According to rVV10, GeSb$_{4}$Se$_{7}$ in No. 164 (+3% [1$\bar{1}$00]/[0001] shear strain) (remark: without LO-TO splitting) has a highest-frequency Γ mode without LO–TO splitting of 194 cm^-1.

At the HSE level, Rb2HfCl2I4 in C2/m (+1% uniaxial strain along [100]) (remark: without LO-TO splitting) shows a highest-frequency Γ mode without LO–TO splitting of 286 cm^-1.

According to r²SCAN, magnesium oxide (MgO) in No. 160 (remark: without LO-TO splitting) has a highest-frequency Γ mode without LO–TO splitting of 673 cm^-1. In the lab, MgO (rocksalt, Fm-3m) shows a highest zone-centre phonon of 396.5 cm⁻¹ (single crystal, 295 K, infrared reflectance).

At the PET-MAD-S 1.6 (machine-learned potential) level, ordered Ba$_{0.25}$Ca$_{0.75}$Ge$_{2}$ in No. 155 (under uniaxial strain of -3% in the [0001] direction) (remark: without LO-TO splitting) shows a highest-frequency Γ mode without LO–TO splitting of 241 cm^-1.

At the MACE-MPA-0 (machine-learned potential) level, Na2TlInBr4 in P2/m (-3% uniaxial strain along [100]) (remark: without LO-TO splitting) shows a highest-frequency Γ mode without LO–TO splitting of 145 cm^-1.

According to GGA-PBEsol, Hf$_{2}$ZnN in No. 194 (remark: without LO-TO splitting) has a highest-frequency Γ mode without LO–TO splitting of 557 cm^-1.

At the r²SCAN level, La$_{3}$Zn$_{2}$Ga in No. 123 ((100) in-plane biaxial strain of +1.5%) (remark: without LO-TO splitting) shows a highest-frequency Γ mode without LO–TO splitting of 116 cm^-1.

At the GGA-PBEsol level, ordered PbS$_{0.25}$Se$_{0.5}$Te$_{0.25}$ in No. 160 (at 1.5 gigapascals) (remark: without LO-TO splitting) shows a highest-frequency Γ mode without LO–TO splitting of 202 cm^-1.

According to PET-OMat-S (machine-learned potential), HfMoSi in No. 46 (remark: without LO-TO splitting) has a highest-frequency Γ mode without LO–TO splitting of 383 cm^-1.

According to GGA-PBEsol, Hf4C2SbP in P-6m2 (remark: without LO-TO splitting) has a highest-frequency Γ mode without LO–TO splitting of 557 cm^-1.

At the GGA-PBEsol level, Cu2SnSiO6 in Pmm2 (+0.75% shear strain between [100] and [010]) (remark: not the ground state; doubtful: it relaxed to a cell whose proportions differ from the given one's by over 8%; without LO-TO splitting) shows a highest-frequency Γ mode without LO–TO splitting of 891 cm^-1.

At the PET-OMat-S (machine-learned potential) level, Zn$_{3}$SiAl in No. 186 (remark: doubtful: it relaxed to a cell whose proportions differ from the given one's by over 8%; without LO-TO splitting) shows a highest-frequency Γ mode without LO–TO splitting of 201 cm^-1.

At the r²SCAN level, bismuth oxyselenide (Bi$_{2}$O$_{2}$Se) in No. 139 ((110) in-plane biaxial strain of -3%) (remark: without LO-TO splitting) shows a highest-frequency Γ mode without LO–TO splitting of 483 cm^-1.

At the optB88-vdW level, breithauptite (nickel antimonide) (remark: without LO-TO splitting) shows a highest-frequency Γ mode without LO–TO splitting of 237 cm^-1.

According to PET-OMat-S (machine-learned potential), ZrZn$_{2}$Si in No. 123 (remark: without LO-TO splitting) has a highest-frequency Γ mode without LO–TO splitting of 302 cm^-1.

At the MACE-MPA-0 (machine-learned potential) level, Ta8CoSi3 in P422 (remark: without LO-TO splitting) shows a highest-frequency Γ mode without LO–TO splitting of 399 cm^-1.

At the r²SCAN level, ordered AlP$_{0.5}$Sb$_{0.5}$ in No. 26 (remark: without LO-TO splitting) shows a highest-frequency Γ mode without LO–TO splitting of 422 cm^-1.

At the PET-OMAD-S (machine-learned potential) level, CaRuIrAs$_{2}$ in No. 119 (remark: without LO-TO splitting) shows a highest-frequency Γ mode without LO–TO splitting of 258 cm^-1.

At the GGA-PBEsol level, ordered Ga$_{0.75}$Al$_{0.25}$As$_{0.5}$Sb$_{0.5}$ in No. 156 (remark: without LO-TO splitting) shows a highest-frequency Γ mode without LO–TO splitting of 345 cm^-1.

At the SevenNet-0 (machine-learned potential) level, La2FeAlO6 in I4/m (+1.5% biaxial strain in the (001) plane) (remark: not the ground state; without LO-TO splitting) shows a highest-frequency Γ mode without LO–TO splitting of 681 cm^-1.

According to GGA-PBEsol, MgZr$_{3}$ in No. 139 (remark: without LO-TO splitting) has a highest-frequency Γ mode without LO–TO splitting of 270 cm^-1.

According to r²SCAN, Li4OBr2 in I4/mmm (remark: without LO-TO splitting) has a highest-frequency Γ mode without LO–TO splitting of 524 cm^-1.

At the MACE-MPA-0 (machine-learned potential) level, alpha-diplatinum silicide (under uniaxial strain of -2% in the [001] direction) (remark: without LO-TO splitting) shows a highest-frequency Γ mode without LO–TO splitting of 310 cm^-1.

At the GGA-PBEsol level, Ruddlesden-Popper Ba$_{2}$ZrO$_{4}$ (under uniaxial strain of +1% in the [100] direction) (remark: without LO-TO splitting) shows a highest-frequency Γ mode without LO–TO splitting of 536 cm^-1.

According to GGA-PBEsol, PbTiF$_{6}$ in No. 225 (under uniaxial strain of -1.5% in the [001] direction) (remark: without LO-TO splitting) has a highest-frequency Γ mode without LO–TO splitting of 631 cm^-1.

According to r²SCAN, TlPbGaBr$_{6}$ in No. 143 (remark: without LO-TO splitting) has a highest-frequency Γ mode without LO–TO splitting of 185 cm^-1.

According to DFT-LDA, SiGe$_{4}$C in No. 156 (under uniaxial strain of +2.25% in the [1$\bar{1}$00] direction) (remark: without LO-TO splitting) has a highest-frequency Γ mode without LO–TO splitting of 652 cm^-1.

At the GGA-PBEsol level, Ni$_{4}$MgSb in No. 12 (keeping the Ni$_{4}$ZnSb lattice) (remark: without LO-TO splitting) shows a highest-frequency Γ mode without LO–TO splitting of 401 cm^-1.

According to HISS, Ti2Rh in I4/mmm (-2.4% biaxial strain in the (001) plane) (remark: without LO-TO splitting) has a highest-frequency Γ mode without LO–TO splitting of 382 cm^-1.

According to GGA-PBEsol, ordered InP$_{0.6}$As$_{0.2}$Sb$_{0.2}$ in No. 160 (remark: without LO-TO splitting) has a highest-frequency Γ mode without LO–TO splitting of 313 cm^-1.

According to r²SCAN, TaTi$_{2}$Ru$_{3}$ in No. 123 (remark: without LO-TO splitting) has a highest-frequency Γ mode without LO–TO splitting of 312 cm^-1.

At the PET-MAD-S 1.6 (machine-learned potential) level, tungsten digermanide (WGe$_{2}$) in No. 139 (+1% [110] uniaxial strain, lateral dimensions fixed) (remark: without LO-TO splitting) shows a highest-frequency Γ mode without LO–TO splitting of 262 cm^-1.